Simulation summary

optB88-vdW//r2SCAN+rVV10 run on H-terminated Si(110) (one H per top-layer Si atom), reaction Si-H* + PCl3 → Si-PCl2* + HCl, lateral cell area: 1.25 nm² (remark: not checked against measurements) finished: reaction energy (from the separated reactants to the adsorbed products) = -0.32 eV, reaction energy (from the separated reactants to the separated products) = -0.05 eV, desorption energy of the gaseous product = 0.27 eV
rev-vdW-DF2 run on gaseous C2H6Cl3NOSi (SMILES CN(C)O[Si](Cl)(Cl)Cl), from the crystal with space group P21/c, 8 formula units per primitive cell finished: dipole moment = 2.95 D, mean Si-Cl bond length = 2.041 Å, mean Si-O bond length = 1.652 Å
transition-state theory on r2SCAN+rVV10 run on amorphous HfO2 with 6.7 OH per nm², reaction O-H* + HfCp(NMe2)3 → O-Hf(C5H5)(NMe2)2* + HNMe2 (HfCp(NMe2)3 = (cyclopentadienyl)tris(dimethylamido)hafnium) at a full inhibitor layer of methanethiol (bound by MeSH + OH* → CH3S* + H2O; 3.3 per nm²), less one molecule per cell,, 1.19 nm² cell, gas at 10 Pa (remark: not checked against measurements; a spectator ligand has slipped on or left its metal; one patch of a glass that a learned potential made; with estimated vibrations) finished: log10 of the reverse rate constant in s⁻¹ (250 °C) = 11.3
ωB97M-V/SMD//B3LYP-D4 run on second transition state in the aqueous cleavage of the Ga-N bond of [Ga(OH)3-NH2]⁻ (a cluster model of GaN in an alkali) by HF, 3 further explicit waters, etchant at 1 mol/L, a path on which the metal first binds the new group; at this point: Ga-N breaks finished: Ga-N Wiberg bond order (bond to the leaving group) = 0.09, intrinsic atomic orbital charge on the central Ga = 1.35 e, intrinsic atomic orbital charge on the leaving N = -0.84 e
B2GP-PLYP-D3(BJ)//ωB97X-D3(BJ) run on gas-phase DI channel e⁻ + TaCl3I → 2e⁻ + TaCl3⁺ + I (remark: not checked against measurements) finished: thermochemical threshold energy at 0 K = 10.59 eV
r²SCAN run on orthorhombic BiReO4 [#63], b > c > a finished: lattice constant a = 3.834 Å, lattice constant b = 15.000 Å, lattice constant c = 5.544 Å [measured: a = 3.839, b = 14.914, c = 5.534 Å (diffraction, on the paper's own axes)]
B3LYP-D4/C-PCM run on aqueous [BF3-OH]⁻, reactant state, dash marks the bond to be attacked finished: B-O distance (bond to the leaving group) = 1.436 Å
PBEsol run on a 6-atom Pt cluster on bare β-Mo2N(001), lowest form found, unreacted with the surface (remark: the same calculation in r2SCAN+rVV10 missed its lab check) finished: binding energy per atom against isolated adatoms (positive if bound) = -0.05 eV, energy to detach one atom as an isolated adatom = -0.26 eV, energy per atom relative to the bulk metal = 0.04 eV
r2SCAN+rVV10//rev-vdW-DF2 run on SiH2Cl2* dissociation into SiH2Cl* and Cl* on the Si-terminated C49-TiSi2(021) surface (a < c < b) (remark: the same calculation in rev-vdW-DF2 missed its lab check; DFT didn't follow the whole path) finished: activation barrier from the adsorbed reactant = 0.41 eV, energy of the transition state relative to the gas-phase reactant = 0.08 eV
rev-vdW-DF2 run on SiHCl3 adsorbed on the bare (111) facet of Ni, intact molecule, surface coverage 1.20 nm^-2 (remark: the same calculation in r2SCAN+rVV10 missed its lab check; at best metastable, as a reacted form is lower in r2SCAN+rVV10) finished: adsorption energy (negative if bound) = -0.43 eV
r²SCAN run on InGaZnO4 (amorphous, quench rate = 3 K/ps), Zn atom (bonded to 4 O at 1.94 to 2.15 Å), quenched, defect-free, sample ID 8 (remark: such values missed their lab check; a learned potential made the glass) finished: quadrupole coupling C_Q of ⁶⁷Zn = 33.9 MHz, field-gradient asymmetry η = 0.41
rev-vdW-DF2 run on solid-phase Pt(acac)2 (acac = acetylacetonate), molecular crystal, space group P-1, Z = 1 in the primitive cell (remark: this method missed its lab check on differences between like compounds; this functional's sublimation energies depend on the pseudopotentials) finished: static sublimation energy (no vibrations) = 128.9 kJ/mol, sublimation enthalpy at 298 K = 123.8 kJ/mol, energy to separate the crystal into unrelaxed molecules = 135.5 kJ/mol, energy change of a free molecule on relaxing from its shape in the crystal = -6.6 kJ/mol
ωB97M-V//ωB97X-D3(BJ) run on gaseous IrO4⁻, anion of: iridium tetroxide finished: ground-state spin multiplicity = 3
r²SCAN run on defect complex V_O + 2 F near the heterointerface of an amorphous HfO2 film on amorphous In2O3, a-In2O3 side of interface 1, d = 0.6 Å (remark: one site in one model; a metastable level in HSE06; the glass itself may hold the carrier; the same calculation in HSE06 missed its lab check) finished: transition level above valence band of amorphous In2O3 (+1/0) = 0.11 eV
r²SCAN run on amorphous In-Ga-Zn-O (In:Ga:Zn = 1:3:2), O atom (bonded to 1 In and 2 Ga; 2.64 Å from the defect) at an O vacancy holding one H (charge +1; as H on metal; the missing O was bonded to 1 In, 1 Ga and 2 Zn; nearest metals Ga at 1.8 Å, Zn at 1.9 Å, In at 2.4 Å, Zn at 2.6 Å and Ga at 3.6 Å) (remark: such values missed their lab check; a learned potential made the glass) finished: quadrupole coupling C_Q of ¹⁷O = 5.57 MHz, field-gradient asymmetry η = 0.85
rev-vdW-DF2 run on SiH3CH2CHCH2 adsorbed on Ni/Si-terminated NiSi(010) (axes b < a < c) finished: longest Si-H bond length within the adsorbate = 1.74 Å
ωB97M-V/SMD//B3LYP-D4 with no outer waters run on uncharged aqueous species [As(C2O4)(OH)], trigonal pyramidal, singlet, ligand bound by 2 carboxyl O; ligand, in any protonation state: oxalate finished: intrinsic atomic orbital charge on As = 1.50 e, intrinsic atomic orbital charge on the oxalate ligand = -1.12 e, intrinsic atomic orbital charge on the hydroxide ligand = -0.38 e, intrinsic atomic orbital charge on the most positive H = 0.430 e
scalar-relativistic ωB97M-V run on N + Sc system (two neutral atoms in free space), lowest-lying state found, classical elastic scattering, repulsive part of the interaction, vs. relative kinetic energy (remark: not checked against measurements; the basis may hold a barely bound electron too tightly) finished: momentum-transfer cross section (at 300 eV) = 1.17 Å², momentum-transfer cross section (at 1000 eV) = 0.521 Å², momentum-transfer cross section (at 3000 eV) = 0.207 Å²
HSE06 on r2SCAN geometries run on amorphous In-Ga-Zn oxide (In:Ga:Zn = 1:1:2), O atom (bonded to 2 In and 1 Ga at 1.89 to 2.11 Å), defect-free, quenched sample 3 (remark: such values missed their lab check; a learned potential made the glass) finished: quadrupole coupling C_Q of ¹⁷O = 5.73 MHz
harmonic transition-state theory on RPBE//rev-vdW-DF2 run on the reaction WO2Br* → WO2* + Br* on W(110) (remark: an earlier saddle may be higher) finished: log10 of the forward rate constant in s⁻¹ (200 °C) = 6.0, log10 of the forward rate constant in s⁻¹ (300 °C) = 7.1, log10 of the forward rate constant in s⁻¹ (400 °C) = 7.9, log10 of the backward rate constant in s⁻¹ (300 °C, per site at unit coverages) = 2.2
harmonic transition-state theory on optB88-vdW//rev-vdW-DF2 run on elementary step H2O2* → 2OH* on the Cu(111) surface (remark: the same calculation in rev-vdW-DF2 missed its lab check on barriers) finished: log10 of the forward rate constant in s⁻¹ (200 °C) = 11.9, log10 of the forward rate constant in s⁻¹ (300 °C) = 12.0, log10 of the forward rate constant in s⁻¹ (400 °C) = 12.1, log10 of the backward rate constant in s⁻¹ (300 °C, per site at unit coverages) = -15.1, log10 of the reaction probability per collision from the gas (300 °C) = -0.2
r²SCAN run on amorphous Ga-Zn oxide (Ga:Zn = 1:2), O atom (bonded to 2 Ga; 3.83 Å from the defect) at an O vacancy holding two H (charge +2; as one H on metal and a hydroxyl; the missing O was bonded to 2 Ga and 1 Zn; nearest metals Ga at 1.8 Å, Ga at 1.9 Å, Zn at 2.3 Å, Zn at 2.7 Å and Zn at 3.6 Å) (remark: not checked against measurements; a learned potential made the glass; without the cell's charged background, about 0.2 eV higher per unit of positive charge; with the core hole its sign may differ) finished: initial-state O 1s binding-energy shift (relative to its element's mean in the defect-free film) = -0.76 eV, initial-state O 1s binding-energy shift (relative to the same atom without the defect) = 0.13 eV
PBEsol run on (101)-oriented alpha-cristobalite SiO2 with 4.9 Q3 Si-OH surface sites per nm², band of the symmetric Si-Cl stretch of Cl bonded to Si (mixed with the motion of the slab's own bonds; skeletal bend at Si bonded to three Cl and O; one mode per cell) at the reacting site after the step O-H* + Si(nPr)Cl3 → O-SiCl3* + C3H8, lateral cell size 1.6 nm² (remark: not checked against measurements; the product may have lower forms; less sure, as it couples to atoms that were held; rough, from few k-points) finished: infrared intensity (per cell, summed over both in-plane directions) = 0.8 km/mol
HSE06 run on tetragonal germanium dioxide, O vacancy defect, charge +1, spin 1/2, about C2v symmetry, nucleus: O with 3 Ge at 1.88 to 1.90 Å, 1.9 Å from the atom with the most spin, mean of 4 alike (remark: this charge is never the stable one) finished: isotropic ¹⁷O hyperfine coupling a = -44.6 MHz, axial ¹⁷O hyperfine coupling b (A∥ = a + 2b) = -4.96 MHz, quadrupole coupling eQVzz/h of ¹⁷O = 8.04 MHz, field-gradient asymmetry η = 0.24, net spin on the atom (in its Voronoi cell) = 0.038 electrons, net s spin on the atom (in its PAW sphere) = 0.005 electrons